Computed values

- LiCuF$_{4}$ (I4/mcm, #140): r2SCAN+U volume 10.4 Å3/atom
- Y$_{2}$Ni$_{12}$As$_{7}$ (P$\bar{6}$, #174): DFT-r2SCAN volume 13.6 Å3/atom
- ZrMn4Ni15 (P4/mmm): DFT-r2SCAN volume 11.5 Å3/atom
- PrLuO$_{3}$ perovskite: DFT-r2SCAN volume 14.5 Å3/atom
- TlSr$_{16}$Sc$_{15}$O$_{40}$ (Cm, #8): DFT-r2SCAN volume 14.6 Å3/atom
- MgBe7Sn8Sb16 (I-4): HSEsol volume 27.9 Å3/atom
- LiCu$_{7}$Ga$_{8}$O$_{16}$ (C2/m, #12): r2SCANh volume 10.8 Å3/atom
- Mg$_{4}$Al$_{3}$Ru(HPO$_{4}$)$_{4}$(PO$_{4}$)$_{4}$·8H$_{2}$O (P1, #1): DFT-r2SCAN volume 9.8 Å3/atom
- W$_{3}$B (Cmcm, #63): DFT-r2SCAN volume 13.2 Å3/atom
- TaMnIr$_{2}$ (P4/mmm, #123): DFT-r2SCAN volume 14.8 Å3/atom
- ScNb3O9 (P21/m): DFT-HSE06 volume 13.0 Å3/atom
- MoIr$_{2}$ (Pnma, #62): DFT-r2SCAN volume 14.5 Å3/atom
- TaNi$_{15}$Cu$_{4}$ (P4/mmm, #123): DFT-r2SCAN volume 11.0 Å3/atom
- BaPt$_{3}$Cu$_{2}$ (P6/mmm, #191): DFT (LDA) volume 17.1 Å3/atom
- Li$_{4}$YAs$_{2}$ (R$\bar{3}$m, #166): DFT-r2SCAN volume 16.9 Å3/atom
- La$_{2}$NiO$_{4}$ (P4$_{2}$/ncm, #138): DFT-r2SCAN volume 13.6 Å3/atom; vs observed: volume = 13.51 Å³/atom (diffraction)